formula & space group & system & functional & result & measured \\
\hline
hexagonal CaHgO2 & #194 & - & DFT (r2SCAN) & length of lattice vector a 3.585 Å; lattice constant c 12.54 Å; mass per unit volume 6.484 g/cm^3; ⟨dNN⟩ 2.081 Å & - \\
CoPdCu2N & P4/mmm & -1.5% biaxial strain in the (001) plane & DFT (r2SCAN) & length of lattice vector a 3.854 Å; lattice constant c 3.759 Å; mass per unit volume 9.115 g/cm^3; ⟨dNN⟩ 2.061 Å; minimum first-shell distance around N 1.879 Å; largest N–ligand distance in the first coordination shell 1.927 Å & - \\
orthorhombic ScHf4Ti & #38 & -2.4% (100) biaxial strain & DFT (r2SCAN) & length of lattice vector a 5.052 Å; lattice parameter b 9.295 Å; lattice constant c 5.369 Å; mass per unit volume 10.63 g/cm^3; ⟨dNN⟩ 3.049 Å; minimum first-shell distance around Hf 3.030 Å & - \\
tetragonal magnesium germanium diphosphide & #122 & - & hybrid DFT (HSE06) & length of lattice vector a 5.754 Å; lattice constant c 10.61 Å; mass per unit volume 3.005 g/cm^3; ⟨dNN⟩ 2.380 Å & MgGeP2 (sphalerite, F-43m): density = 2.92 g/cm³ (298 K, X-ray) \\
Sc2GaAlN4 & P4/mmm & -2.4% biaxial strain in the (001) plane & hybrid DFT (HSE06) & length of lattice vector a 2.994 Å; lattice constant c 8.872 Å; mass per unit volume 5.065 g/cm^3; ⟨dNN⟩ 2.118 Å; minimum first-shell distance around N 2.117 Å; largest N–ligand distance in the first coordination shell 2.294 Å & - \\
SrMg2Ti2O7 & Imm2 & - & DFT (r2SCAN) & length of lattice vector a 3.960 Å; lattice parameter b 16.52 Å; lattice constant c 4.071 Å; mass per unit volume 4.290 g/cm^3; ⟨dNN⟩ 1.979 Å; minimum first-shell distance around Mg 2.000 Å & - \\
rhombohedral CdAlSbS & #160 & - & DFT (r2SCAN) & length of lattice vector a 4.283 Å; lattice constant c 20.65 Å; mass per unit volume 4.453 g/cm^3; ⟨dNN⟩ 2.463 Å; average distance from S to the nearest atom 2.291 Å & - \\
orthorhombic TiNb5 & #65 & at 5 GPa & DFT (r2SCAN) & length of lattice vector a 4.599 Å; lattice parameter b 13.81 Å; lattice constant c 3.273 Å; mass per unit volume 8.183 g/cm^3; ⟨dNN⟩ 2.802 Å; minimum first-shell distance around Ti 2.823 Å & - \\
orthorhombic monochlorogermane & #36 & at 6 GPa & HSE06+D3 & length of lattice vector a 6.350 Å; lattice parameter b 5.026 Å; lattice constant c 7.607 Å; mass per unit volume 3.040 g/cm^3; ⟨dNN⟩ 1.643 Å; minimum first-shell distance around H 1.500 Å & - \\
rhombohedral strontium fluorotitanate & #166 & -0.75% (0001) biaxial strain & DFT (r2SCAN) & length of lattice vector a 7.103 Å; lattice constant c 7.014 Å; mass per unit volume 4.055 g/cm^3; ⟨dNN⟩ 1.960 Å; minimum first-shell distance around Ti 1.865 Å; largest Ti–ligand distance in the first coordination shell 1.865 Å & - \\
tetragonal tristrontium aluminate & #139 & -0.8% (001) biaxial strain & DFT (r2SCAN) & length of lattice vector a 3.721 Å; lattice constant c 20.30 Å; mass per unit volume 4.878 g/cm^3; ⟨dNN⟩ 2.035 Å; minimum first-shell distance around O 1.802 Å; largest O–ligand distance in the first coordination shell 1.897 Å & - \\
FeSi2 & P4/mmm & -0.8% biaxial strain in the (001) plane & DFT (r2SCAN) & length of lattice vector a 2.658 Å; lattice constant c 5.125 Å; mass per unit volume 5.136 g/cm^3; ⟨dNN⟩ 2.338 Å; minimum first-shell distance around Fe 2.340 Å; largest Fe–ligand distance in the first coordination shell 2.340 Å & unstrained FeSi2 (ferdisilicite (tetragonal), P4/mmm): density = 4.99 g/cm³; unstrained FeSi2 (α, P4/mmm): a = 2.69, c = 5.13 Å \\
tetragonal WTi3C4 & #139 & - & DFT (r2SCAN) & length of lattice vector a 4.320 Å; lattice constant c 8.661 Å; mass per unit volume 7.714 g/cm^3; ⟨dNN⟩ 2.158 Å & - \\
orthorhombic IrAsTe & #31 & -1% (100) biaxial strain & DFT (r2SCAN) & length of lattice vector a 3.966 Å; lattice parameter b 5.016 Å; lattice constant c 6.148 Å; mass per unit volume 10.72 g/cm^3; ⟨dNN⟩ 2.511 Å; minimum first-shell distance around As 2.465 Å & unstrained IrAsTe (pyrite type, Pa-3): density = 11.19 g/cm³ (298 K, X-ray density) \\
rhombohedral Be2Zn3Se5 & #160 & - & DFT (r2SCAN) & length of lattice vector a 3.866 Å; lattice constant c 47.58 Å; mass per unit volume 4.925 g/cm^3; ⟨dNN⟩ 2.330 Å & - \\
rhombohedral Ba2ScBiO6 & #148 & -1% (0001) biaxial strain & DFT (PBEsol) & length of lattice vector a 5.845 Å; lattice constant c 14.53 Å; mass per unit volume 7.237 g/cm^3; ⟨dNN⟩ 2.220 Å; minimum first-shell distance around Bi 2.089 Å; largest Bi–ligand distance in the first coordination shell 2.089 Å & - \\
monoclinic AlBiSe & #11 & under uniaxial strain of -1.2% in the [010] direction & r²SCAN+D3(BJ) & length of lattice vector a 6.270 Å; lattice parameter b 3.932 Å; lattice constant c 7.514 Å; mass per unit volume 5.865 g/cm^3; ⟨dNN⟩ 2.542 Å; minimum first-shell distance around Se 2.453 Å & - \\
hexagonal BaPtAs & #187 & - & DFT (r2SCAN) & length of lattice vector a 4.332 Å; lattice constant c 4.813 Å; mass per unit volume 8.648 g/cm^3; ⟨dNN⟩ 2.824 Å; average distance d_avg from Pt to the 3 nearest atoms 2.501 Å & a = 4.308, c = 4.761 Å (single crystal, 100 K, single-crystal X-ray diffraction) \\
orthorhombic Ga3NP2 & #44 & -0.8% (001) biaxial strain & DFT (PBEsol) & length of lattice vector a 3.596 Å; lattice parameter b 10.85 Å; lattice constant c 5.125 Å; mass per unit volume 4.738 g/cm^3; ⟨dNN⟩ 2.093 Å; minimum first-shell distance around Ga 1.956 Å & - \\
orthorhombic In5Sn & #65 & - & DFT (r2SCAN) & length of lattice vector a 4.889 Å; lattice parameter b 14.87 Å; lattice constant c 4.373 Å; mass per unit volume 7.240 g/cm^3; ⟨dNN⟩ 3.280 Å & - \\
hexagonal ordered Mg2RhSn0.5Ge0.5 & #187 & - & DFT (r2SCAN) & length of lattice vector a 4.404 Å; lattice constant c 8.723 Å; mass per unit volume 5.603 g/cm^3; ⟨dNN⟩ 2.705 Å & - \\
orthorhombic CsRbCaBrI3 & #44 & - & hybrid DFT (HSE06) & length of lattice vector a 5.691 Å; lattice parameter b 6.140 Å; lattice constant c 19.18 Å; mass per unit volume 3.563 g/cm^3; ⟨dNN⟩ 3.221 Å & - \\
tetragonal GeSi5 & #119 & at 3 GPa & DFT (r2SCAN) & length of lattice vector a 3.835 Å; lattice constant c 16.23 Å; mass per unit volume 2.964 g/cm^3; ⟨dNN⟩ 2.341 Å; minimum first-shell distance around Si 2.334 Å; largest Si–ligand distance in the first coordination shell 2.366 Å & - \\
orthorhombic TiGeSi2O8 & #71 & -1.6% (001) biaxial strain & DFT (r2SCAN) & length of lattice vector a 5.493 Å; lattice parameter b 6.021 Å; lattice constant c 6.220 Å; mass per unit volume 4.918 g/cm^3; ⟨dNN⟩ 1.786 Å; minimum first-shell distance around Ge 1.834 Å & - \\
BaSr2InO & P4/mmm & - & DFT (r2SCAN) & length of lattice vector a 5.198 Å; lattice constant c 5.531 Å; mass per unit volume 4.926 g/cm^3; ⟨dNN⟩ 2.848 Å; average distance d_avg from Ba to the 2 nearest atoms 2.765 Å & - \\
tetragonal BaInAlTe4 & #125 & - & DFT (r2SCAN) & length of lattice vector a 8.709 Å; lattice constant c 7.056 Å; mass per unit volume 4.899 g/cm^3; ⟨dNN⟩ 2.815 Å; average distance d_avg from Ba to the 8 nearest atoms 3.630 Å & - \\
orthorhombic TaPd2 & #71 & +3.6% (001) biaxial strain & DFT (r2SCAN) & length of lattice vector a 2.977 Å; lattice parameter b 3.979 Å; lattice constant c 8.215 Å; mass per unit volume 13.44 g/cm^3; ⟨dNN⟩ 2.738 Å; minimum first-shell distance around Ta 2.738 Å & TaPd2 (Immm): a = 2.896, b = 3.79, c = 8.397 Å (diffraction, on the paper's own axes) \\
monoclinic Cd2HgSeTe2 & #5 & - & DFT (r2SCAN) & length of lattice vector a 7.680 Å; lattice parameter b 4.498 Å; lattice constant c 10.34 Å; mass per unit volume 7.079 g/cm^3; ⟨dNN⟩ 2.691 Å; lattice parameter β (conventional cell) 94.02 deg & - \\
In2SnPb & I-4m2 & +1% uniaxial strain along [010] & DFT (r2SCAN) & length of lattice vector a 5.024 Å; lattice constant c 8.908 Å; mass per unit volume 8.207 g/cm^3; ⟨dNN⟩ 3.357 Å; minimum first-shell distance around In 3.357 Å; largest In–ligand distance in the first coordination shell 3.580 Å & - \\
Al4PAs2Sb & P-42m & +2.4% uniaxial strain along [110] & DFT (r2SCAN) & length of lattice vector a 5.821 Å; lattice constant c 5.683 Å; mass per unit volume 3.541 g/cm^3; ⟨dNN⟩ 2.460 Å; minimum first-shell distance around Al 2.418 Å; largest Al–ligand distance in the first coordination shell 2.616 Å & - \\
rhombohedral ScCa2BiO6 & #146 & - & DFT (r2SCAN) & length of lattice vector a 5.665 Å; lattice constant c 14.27 Å; mass per unit volume 5.401 g/cm^3; ⟨dNN⟩ 2.122 Å; minimum first-shell distance around Ca 2.328 Å; largest Ca–ligand distance in the first coordination shell 2.487 Å & - \\
perovskite YRuO3 & - & +0.8% (010) biaxial strain & DFT (PBEsol) & length of lattice vector a 5.865 Å; lattice parameter b 7.437 Å; lattice constant c 5.159 Å; mass per unit volume 7.024 g/cm^3; ⟨dNN⟩ 2.074 Å; minimum first-shell distance around Ru 2.010 Å & YRuO3 (Pnma): a = 5.825, b = 7.554, c = 5.209 Å (300 K, synchrotron X-ray powder refinement, on the paper's own axes) \\